Simulation summary

Compound; Symmetry; System; experiment; Theory; Remark; Result
ZnSnPb5Se7; R3m; at p = 3 GPa; -; vdW-DF-C09; -; calculated E_gap 0.00 eV
Mo4Ta2Nb3; P-3m1; -; -; PBEsol; -; calculated E_gap 0.00 eV
NpCo2; Fd-3m; +0.75% biaxial strain in the (001) plane; unstrained NpCo2 (Laves phase, Fd-3m): ordered moment 0.5 μB (polycrystal, for Np, 5 K, field-induced ferromagnetic state above 25 kOe, neutron diffraction); r2SCAN; -; "density of states N(E) averaged over approximately EF ± 0.2 eV 1.595 states/eV per atom; DOS spin polarization near EF 57.73 %; maximum local spin moment 3.363 Bohr magnetons"
zirconium titanate; P-421m; ε_[001] = -1%, uniaxial; -; LDA; doubtful; me* 1.10 m0
HfOI2; R3m; at p = 1.5 GPa; -; r²SCAN+rVV10; -; calculated direct band gap 1.318 eV
InCu2AgPd2; P-6m2; at p = 12 GPa; -; r2SCAN; -; density of states N(E) averaged over approximately EF ± 0.2 eV 0.331 states/eV per atom
Ag2SnSbTe4; P2/m; -; -; PET-OMat-S (machine-learned potential); -; lowest q = 0 optical phonon frequency ν_opt (minus sign if imaginary) 20.61 cm^-1
Hf11Mo; Immm; -; -; HSE12s; -; calculated E_gap 0.00 eV
C17H10N5O8Se4; P-1; -; -; optB88-vdW; doubtful: it includes the strain energy of another functional's geometry; E_form -0.12 eV atom⁻¹
Al6ZnMgEu2; C222; under biaxial strain of +3% in the (100) plane, other dimensions fixed; -; HSE06; -; "DOS spin polarization near EF -1.34 %; maximum local spin moment 6.994 Bohr magnetons; E_strain 16.63 meV per atom; average in-plane stress (tensile positive) 3.767 GPa"
Ni2CoW; I4/mmm; -; -; PBEsol+DMFT; -; "long-time d-shell moment in the paramagnet (maximum over sites) 0.168 Bohr magnetons; largest instantaneous d-electron local moment 1.446 Bohr magnetons; quasiparticle mass renormalization 1.274"
AlGa4N2P3; R3m; same cell size and shape as Ga4AlN2As3; -; r2SCAN; -; "average nearest-neighbor distance 2.176 angstrom; average P-site bond length (4 nearest neighbors) 2.343 angstrom"
C4H10N2O4; P212121; (001) plane strained biaxially by -1%; unstrained C4H10N2O4 (P212121): volume 8.11 Å³/atom (diffraction); rVV10; -; volume per atom 7.8 Å3/atom
Y2Pt; Pnma; +2% biaxial strain in the (100) plane; -; PET-MAD-S 1.6 (machine-learned potential); -; volume per atom 25.3 Å3/atom
Mg3HfTi2Pd6; Cmmm; -; -; r²SCAN+rVV10; doubtful: it includes the strain energy of another functional's geometry; E_form -0.65 eV atom⁻¹
Pb3SnCs4Br12; I4/m; -; -; PBEsol; -; volume per atom 38.9 Å3/atom
InGaAl3Sb5; R3m; R3m order with 7% unlike pairs; -; PET-MAD-S 1.6 (machine-learned potential); -; E_form -0.24 eV atom⁻¹
CuCsBr2I; I4/mmm; same cell size and shape as CsAgBr2I; -; HSE06; -; calculated direct band gap 0.770 eV
stannite SnHgCu2Se4; I-42m; (001) plane strained biaxially by -1%; -; r2SCAN; -; "E_strain 1.017 meV per atom; average in-plane stress (tensile positive) -0.602 GPa"
Pd4Mn; P-1; ε_[010] = +1%, uniaxial; -; PBEsol; -; magnetization M 0.00 μ_B/atom
Co2NiSn; P4/mmm; -; -; r2SCAN; doubtful: it relaxed to a cell whose proportions differ from the given one's by over 8%; lowest q = 0 optical phonon frequency ν_opt (minus sign if imaginary) 128.9 cm^-1
MnNi5Al; P4/mmm; -; -; PBEsol; not the ground state; "density of states N(E) averaged over approximately EF ± 0.4 eV 1.037 states/eV per atom; G_VRH 65.46 GPa; Hill Young's modulus EH 173.8 GPa; ω_max(Γ) of the simulation cell 408.8 cm^-1; maximum local spin moment 2.661 Bohr magnetons; VRH Poisson's ratio 0.328"
AuCs5AsP; R-3m; ordered R-3m structure with 0% unlike-atom pairs; -; PBEsol; -; total-energy difference E − E(ordered R3m) 0.916 meV per atom
Hf2Mn3Ir; R-3m; spins parallel; -; PBEsol; -; volume per atom 14.2 Å3/atom